| formula | space group | observed | method | mean atomic volume [Å3/atom] |
|---|---|---|---|---|
| thallium indium disulfide | Fd-3m | TlInS2 (P63/mmc): volume = 23.43 Å³/atom (diffraction) | r2SCAN+rVV10 | 23.5 |
| KBaP | Pnma | - | r2SCAN+rVV10 | 37.1 |
| LiUSiO5 | Cc | - | DFT-r2SCAN | 13.9 |
| Rb5TaCu2P4 | P21/c | - | DFT-r2SCAN | 30.1 |